First-principles data

L10 PdMn (P4/mmm) was studied in DFT-HSE06 (remark: not the ground state), where its cell volume per atom equals 15.6 Å3/atom. Experimentally, PdMn (P4/mmm) has a volume of 14.84 Å³/atom (diffraction).
Within WC, rhombohedral AlSc<sub>2</sub>YN<sub>4</sub> (R-3m) (remark: doubtful: it includes the strain energy of another functional's geometry) is found to have an E<sub>f</sub> of -1.74 eV/atom.